DFT results

[r²SCAN] Rb2KTa3O9 (#156): volume = 13.1 Å³ per atom
[r²SCAN] IrNiCu5 (Cm): volume = 11.8 Å³ per atom
[GGA-PBEsol] LN-type ZnSnO3: volume = 11.3 Å³ per atom
[GGA-PBEsol] θ-CuGa2: volume = 14.9 Å³ per atom [observed: volume 15.59 Å³/atom (diffraction)]
[EAM (force field)] Ta2AgAl3 (P63/mmc) (remark: doubtful: it relaxed to a cell whose proportions differ from the given one's by over 8%): volume = 17.2 Å³ per atom
[AM05] Ag2ZnZrSe4 (#42): volume = 25.7 Å³ per atom
[GGA-PBEsol] NdSbTe (P4/nmm): volume = 28.4 Å³ per atom
[GGA-PBEsol] Ga2GeS (#122): volume = 22.2 Å³ per atom
[r²SCAN] Co4W2Si3Ge (#38): volume = 12.4 Å³ per atom
[TPSS] Ca2CdAsSb (#36): volume = 28.1 Å³ per atom
[SevenNet-0 (machine-learned potential)] YFeF6 (#12): volume = 14.6 Å³ per atom
[GGA-PBEsol] YMo4Cu3O12 (#204): volume = 10.5 Å³ per atom
[PET-OMat-S (machine-learned potential)] Ti8Cd2CuAg (#25) (remark: doubtful: it relaxed to a cell whose proportions differ from the given one's by over 8%): volume = 17.4 Å³ per atom
[r²SCAN] IrPtGe4 (#141): volume = 17.6 Å³ per atom
[r²SCAN] Mg5Zn (R32): volume = 20.8 Å³ per atom
[r2SCAN+D3(BJ)] Se (#20) (remark: doubtful: it relaxed to a cell whose proportions differ from the given one's by over 8%): volume = 28.9 Å³ per atom [observed: Se (P21/c): volume 29.81 Å³/atom (299 K, diffraction)]
[SevenNet-l3i5 (machine-learned potential)] CsTaP2O8 (#12): volume = 17.8 Å³ per atom
[SevenNet-l3i5 (machine-learned potential)] ordered Ge0.375Sn0.625 (#121): volume = 30.7 Å³ per atom
[r2SCAN+D3(BJ)] CsRbBr2F2 (#107): volume = 28.3 Å³ per atom
[HSE] SnPb5SeS5 (#6): volume = 27.0 Å³ per atom
[r²SCAN] Al2BAs3 (#44): volume = 19.6 Å³ per atom
[r2SCAN+rVV10] TlAu3O6 (#12): volume = 14.1 Å³ per atom
[GGA-PBEsol] Nb2Pd4InGa (#47): volume = 15.7 Å³ per atom
[GGA-PBEsol] Hf2Zr2VN5 (#12): volume = 11.1 Å³ per atom
[r2SCAN+D3(BJ)] ordered ZrS0.5Se1.5 (#31): volume = 25.2 Å³ per atom
[HSE] KNa2YBr5Cl (#1): volume = 33.1 Å³ per atom
[PET-OMat-S (machine-learned potential)] Y2Se2Te (#71): volume = 32.4 Å³ per atom
[HSE] LiF2H (R-3m): volume = 8.5 Å³ per atom
[GGA-PBEsol] Y4RuCu2Zn (#166): volume = 20.2 Å³ per atom
[r²SCAN] CaAg2SnGe (#63): volume = 22.5 Å³ per atom
[GGA-PBEsol] K5AuCl4 (#12): volume = 31.5 Å³ per atom
[PET-MAD-S 1.6 (machine-learned potential)] LiHg2GaTe4 (#121): volume = 32.7 Å³ per atom